A Se-on-O substitution (site 2 of 4) in SrBi$_2$O$_4$ (C2/m, #12) (on 1 of 16 sublattice sites) was studied in DD-r2SCANH, where its calculated widest gap near the Fermi level equals 4.112 eV and its calculated gap between filled and empty levels equals 4.112 eV. Within HSE06, a S-on-As substitution (site 4 of 4) in ordered In$_{0.75}$Ga$_{0.25}$As (Pm, #6) (on 1 of 16 sublattice sites) is found to have a calculated widest gap near the Fermi level of 0.292 eV and a calculated gap between filled and empty levels of 0.000 eV. As measured, undoped In0.75Ga0.25As (alloy, F-43m) has a band gap of 0.57 eV (13 K, photoluminescence). Cl substituting for Se in BeAg2SnSe4 (I-4) (1 in 16) was studied in GW (G0W0 from r2SCAN), where its calculated widest gap near the Fermi level equals 0.507 eV and its calculated gap between filled and empty levels equals 0.507 eV. Within PBEsol, Mg$_2$Cd$_2$STe$_3$ (C2, #5) is found to have a calculated widest gap near the Fermi level of 1.373 eV and a calculated gap between filled and empty levels of 1.373 eV. A neutral vacancy on the Te sublattice (site 3 of 3) in Cd$_7$ZnSe$_5$Te$_3$ (P3m1, #156) (calculated in a cell of 48 atoms) was studied in CAM-B3LYP, where its calculated widest gap near the Fermi level equals 3.320 eV and its calculated gap between filled and empty levels equals 3.320 eV. Within SCAN, a Pt-on-Pb substitution in B1 PbSe (12.5% Pt doping) is found to have a calculated widest gap near the Fermi level of 0.249 eV and a calculated gap between filled and empty levels of 0.249 eV. When undoped PbSe (halite, Fm-3m) is measured, the band gap is 0.27 eV. Within AM05, a neutral vacancy on the Sb sublattice in Sr$_3$SbBr$_3$ (Pm$\bar{3}$m, #221) (calculated in a cell of 28 atoms) is found to have a calculated widest gap near the Fermi level of 0.978 eV and a calculated gap between filled and empty levels of 0.000 eV. Within HSE06, γ-Mg$_2$GeO$_4$ is found to have a calculated widest gap near the Fermi level of 5.253 eV and a calculated gap between filled and empty levels of 5.253 eV. Experiment gives Mg2GeO4 (spinel, Fd-3m) an optical gap of 5.1 eV (film, spectroscopic ellipsometry). A neutral vacancy on the S sublattice (site 1 of 2) in Cd$_5$ZnS$_2$Se$_4$ (Cm, #8) (calculated in a cell of 36 atoms) was studied in HSE06, where its calculated widest gap near the Fermi level equals 2.288 eV and its calculated gap between filled and empty levels equals 2.288 eV. A neutral S vacancy (site 6 of 9) in a sheet of W2Mo3S9Se (30-atom cell) was studied in HSE06, where its calculated widest gap near the Fermi level equals 1.575 eV and its calculated gap between filled and empty levels equals 1.575 eV. Within BLYP, Rb$_2$KVOF$_5$ (I4mm, #107) is found to have a calculated widest gap near the Fermi level of 3.075 eV and a calculated gap between filled and empty levels of 1.115 eV. KNa$_2$YI$_6$ (R3, #146) was studied in HSE06, where its calculated widest gap near the Fermi level equals 4.515 eV and its calculated gap between filled and empty levels equals 4.515 eV. Na2CdGe2S6 (Cc) was studied in HSE06, where its calculated widest gap near the Fermi level equals 3.490 eV and its calculated gap between filled and empty levels equals 3.490 eV. A neutral vacancy on the In sublattice (site 1 of 2) in ordered In$_{0.6}$Al$_{0.4}$As (I$\bar{4}$m2, #119) (calculated in a cell of 30 atoms) was studied in LDA, where its calculated widest gap near the Fermi level equals 0.335 eV and its calculated gap between filled and empty levels equals 0.000 eV. A Ti-on-Nb substitution in NbSe$_2$Cl$_2$ (P$\bar{1}$, #2) (on 1 of 6 sublattice sites) was studied in TPSSh, where its calculated widest gap near the Fermi level equals 1.190 eV, its calculated gap between filled and empty levels equals 1.190 eV, its net spin moment of the cell equals 1 μB and its largest spin moment on one atom equals 0.451 μB. Within r²SCAN, a Pd-on-Mg substitution in MgC$_2$ (P4$_2$/mnm, #136) (on 1 of 16 sublattice sites) (remark: doubtful: the cell's symmetry or starting geometry may have kept it from a lower structure) is found to have a calculated widest gap near the Fermi level of 2.260 eV and a calculated gap between filled and empty levels of 2.260 eV.